Simulation summary

Q: What does AM05 give for LuScN2 (No. 65)?
A: The computed VBM–CBM gap is 0.00 eV.

Q: What does LC-ωPBE give for Ga2AlN3 (No. 119) (ε_[110] = -1.6%, uniaxial)?
A: The computed VBM–CBM gap is 9.38 eV.
When Ga2AlN3 (alloy, P63mc) is measured, the band gap is 4.09 eV (film, photoluminescence peak).

Q: What does MN15 give for Cd2BaP2 (I4/mmm)?
A: The computed VBM–CBM gap is 1.72 eV.
In the lab, Cd2BaP2 (P-3m1) shows a band gap of 1.46 eV (powder, photoluminescence).

Q: What does MGGAC give for Ta4Nb4MnFe (Cmmm) (+2.4% uniaxial strain along [010])?
A: The computed VBM–CBM gap is 0.00 eV.

Q: What does vdW-DF2 give for Ti4RuIrSi4 (No. 12)?
A: The computed VBM–CBM gap is 0.00 eV.

Q: What does DD-r2SCANH give for WAlO4 (No. 12) (-1% equibiaxial strain in (010))?
A: The computed VBM–CBM gap is 2.87 eV.

Q: What does evGW0@PBEsol give for chalcopyrite ZnSiAs2 (under an applied pressure of 3 GPa)?
A: The computed VBM–CBM gap is 1.38 eV.
As measured, ZnSiAs2 (I-42d) at ambient pressure has a band gap of 1.7 eV.

Q: What does r2SCAN+SOC give for TiMo2CN2 (No. 107)?
A: The computed VBM–CBM gap is 0.00 eV.

Task: estimate the HSE06+D3 result for solid hydrogen peroxide (HO) (+0.8% equibiaxial strain in (110)).
Answer: computed VBM–CBM gap 7.29 eV

Task: estimate the DFT-HSE06 result for YLuO3 (No. 62) (biaxially strained by +4.5% in the (001) plane, cell otherwise fixed).
Answer: computed VBM–CBM gap 5.54 eV

Q: What does DFT-HSE06 give for Mg2CdHgTe4 (No. 156) (-2% equibiaxial strain in (0001))?
A: The computed VBM–CBM gap is 1.39 eV.

Task: estimate the DFT-r2SCAN result for LaCoGa5 (No. 123).
Answer: computed VBM–CBM gap 0.00 eV

Q: What does r2SCAN+D3(BJ) give for Nb2CP2 (No. 12)?
A: The computed VBM–CBM gap is 0.00 eV.

Q: What does DFT-HSE06 give for La2STeH2 (P-3m1)?
A: The computed VBM–CBM gap is 2.50 eV.

Q: What does HISS give for chalcopyrite CdSnAs2 (No. 122) (ε_[110] = +1%, uniaxial)?
A: The computed VBM–CBM gap is 0.60 eV.
As measured, unstrained CdSnAs2 (chalcopyrite, I-42d) has a band gap of 0.26 eV (0 K).

Q: What does DFT-HSE06 give for Zn3SiAl (No. 186)?
A: The computed VBM–CBM gap is 0.00 eV.